Simulation summary

Within DFT-HSE06, As<sub>3</sub>Cs<sub>3</sub>CuNaSi (P-6, No. 174) is found to have a computed least direct gap of 1.24 eV and a computed band gap with spin-orbit coupling of 1.11 eV.

Experiment gives La2S3 (phase not stated) a band gap of 3.0 eV. Experiment gives La2S3 (γ, Th3P4-defect structure, I-43d) an optical gap of 2.8 eV. α-La<sub>2</sub>S<sub>3</sub> was studied in DFT-HSE06, where its computed least direct gap equals 1.72 eV and its computed band gap with spin-orbit coupling equals 1.68 eV.

Within DFT-HSE06, Mg8Cd2SeS9 (P3m1) is found to have a computed least direct gap of 2.46 eV.

Measurements on LiO3V (C2/c) find a band gap of 3.1 eV (powder, 295 K, diffuse reflectance). Within DFT-HSE06, LiO<sub>3</sub>V (Cc, No. 9) is found to have a computed least direct gap of 4.68 eV.

Cl<sub>2</sub>Hg<sub>2</sub>In<sub>4</sub>O<sub>2</sub>S<sub>4</sub>Se (P1, No. 1) was studied in r²SCAN+rVV10, where its computed least direct gap equals 0.43 eV.

In experiments on GeO2 (P42/mnm), the band gap is 4.68 eV (rutile) and the density is 6.24 g/cm³ (tetragonal). tetragonal GeO<sub>2</sub> was studied in DFT-HSE06, where its computed least direct gap equals 3.82 eV, its density equals 6.25 g/cm³ and its energy above competing phases equals -457 meV/atom.

CdK<sub>6</sub>Pb<sub>6</sub>Tl<sub>6</sub> (R-3, No. 148) was studied in DFT-HSE06, where its computed least direct gap equals 0.73 eV and its computed band gap with spin-orbit coupling equals 0.45 eV.

Within DFT-HSE06, Cs<sub>2</sub>HfN<sub>3</sub>OTa (Pbca, No. 61) is found to have a computed least direct gap of 3.44 eV.